Simulation summary

[PBEsol] rock-salt ZnO in Fm-3m, -1% uniaxial strain along [001] (remark: without LO-TO splitting): highest optical phonon frequency at Γ = 272 cm⁻¹; vs measured: unstrained ZnO (P63mc): highest zone-centre phonon = 551.7 cm⁻¹ (single crystal, 10 K, inelastic neutron scattering)
[rVV10] rhombohedral indium gallium sulfide (InGaS₂) in R3m, No. 160, uniaxially strained by +0.5% along [0001] (remark: without LO-TO splitting): highest optical phonon frequency at Γ = 317 cm⁻¹
[rVV10] 1T-TiS2 in P-3m1, +2% uniaxial strain along [11-20], other dimensions held (remark: without LO-TO splitting): highest optical phonon frequency at Γ = 339 cm⁻¹
[PET-OMAD-S (machine-learned potential)] orthorhombic intermetallic MoTa₂W₃ in Cmm2, No. 35 (remark: without LO-TO splitting): highest optical phonon frequency at Γ = 221 cm⁻¹
[r2SCAN+D3(BJ)] KGeO6I in P312 (remark: without LO-TO splitting): highest optical phonon frequency at Γ = 721 cm⁻¹
[HSE06] AgBiOSe in P4/nmm, +1.5% biaxial strain in the (110) plane (remark: without LO-TO splitting): highest optical phonon frequency at Γ = 413 cm⁻¹
[PBEsol] rhombohedral Zr₂Pt₂GeSn in R3m, No. 160, in the Ti₂Pt₂GeSn lattice (remark: without LO-TO splitting): highest optical phonon frequency at Γ = 268 cm⁻¹
[PET-OMat-S (machine-learned potential)] trigonal intermetallic YZr₃Al₈ in P3m1, No. 156 (remark: without LO-TO splitting): highest optical phonon frequency at Γ = 449 cm⁻¹
[r2SCAN] CaTe in P63/mmc, at 1.5 GPa (remark: without LO-TO splitting): highest optical phonon frequency at Γ = 261 cm⁻¹
[PBEsol] 2H-CuAlO₂ in P6₃/mmc, No. 194, +1% (11-20) biaxial strain (remark: without LO-TO splitting): highest optical phonon frequency at Γ = 822 cm⁻¹; vs measured: unstrained CuAlO2 (delafossite, R-3m): highest zone-centre phonon = 767 cm⁻¹ (powder, Raman spectroscopy)
[HSE06] TaNbCN in P63mc (remark: without LO-TO splitting): highest optical phonon frequency at Γ = 756 cm⁻¹
[PET-OMat-S (machine-learned potential)] CdZnSeTe in P3m1 (remark: without LO-TO splitting): highest optical phonon frequency at Γ = 208 cm⁻¹